Simulation summary

Crystal & Symmetry & System & Functional & Cell volume per atom [Å3/atom] & experiment \\
\hline
HfW2O8 & P-3m1 & +2% biaxial strain in the (0001) plane & rev-vdW-DF2 & 15.5 & - \\
monoclinic Sn$_2$Ge$_4$SeTe$_5$ & C2/m, no. 12 & - & PBEsol & 26.6 & - \\
TiAuAl & P63/mmc & -1.5% biaxial strain in the (10-10) plane & r²SCAN & 15.9 & - \\
monoclinic C$_6$H$_6$S$_6$ & P2$_1$/c, no. 14 & at 3 GPa & rVV10 & 11.8 & C6H6S6 (P21/c) at ambient pressure: volume = 13.81 Å³/atom (293 K, diffraction) \\